Computed values

Formula & Symmetry & Case & Theory & Remark & Result & lab value \\
\hline
Hf2CSn & R-3m & neutral Hf vacancy, 28-atom cell & r2SCAN & - & average nearest-neighbor outward relaxation at the defect site 0.112 Å; greatest distance moved by any host atom 0.114 Å & - \\
ordered TiNiGe$_{0.75}$Si$_{1.25}$ & No. 6 & substitutional Mn on the Ni site (MnNi) (site 1 of 4), 1 of 8 replaced & PBEsol & - & density of states N(E) averaged over approximately E$_{F}$ ± 0.4 eV 0.674 states/eV per atom & - \\
L12 Ni3Sn & Pm-3m & - & PBEsol & - & average volume per atom 12.4 Å³/atom & volume = 13.03 Å³/atom (diffraction) \\
In$_{3}$Hg$_{2}$ZnP$_{3}$S$_{3}$ & No. 8 & - & HSE06 & - & theoretical band gap 1.20 eV & - \\
La$_{2}$ZnCrO$_{6}$ & R$\bar{3}$ & (11$\bar{2}$0)-oriented surface, 11.1 Å thick film & PBEsol & - & maximum local spin moment 2.086 μ_B & - \\
kaolinite (H$_{4}$Al$_{2}$Si$_{2}$O$_{9}$) & - & atomically thin sheet, 1L & r²SCAN+D3(BJ) & doubtful & ionization energy 8.64 eV & - \\
SnIn$_{2}$Te & No. 122 & - & r2SCAN & - & cell parameter a 6.606 Å; length of lattice vector c 13.40 Å & - \\
AlInSr$_{3}$Si$_{2}$ (010) surface & No. 44 & 9.5 Å slab & HSE12 & doubtful: it includes the strain energy of another functional's geometry & surface energy per unit area 0.81 J m⁻² & - \\